crystal	symmetry	case	measured	functional	remark	result
hexagonal vanadium disilicide	-	-	-	DFT (PBE)	-	DOS near E$_{F}$ (about ±0.2 eV) 0.587 states/eV per atom
wurtzite magnesium oxide	P6$_{3}$mc	-	MgO (rocksalt, Fm-3m): highest zone-centre phonon 396.5 cm⁻¹ (single crystal, 295 K, infrared reflectance)	DFT (r2SCAN)	without LO-TO splitting	ω$_{max}$(Γ) 546 cm^-1
orthorhombic AsTaF$_{8}$	Cmmm	external pressure of 2 GPa	-	DFT (LDA)	-	computed energy gap 2.55 eV
Ta3W2C5	C2/m	-1.5% biaxial strain in the (001) plane	-	PET-OMat-S (machine-learned potential)	-	strain energy 7.190 meV atom⁻¹; mean biaxial stress (tension positive) -8.552 GPa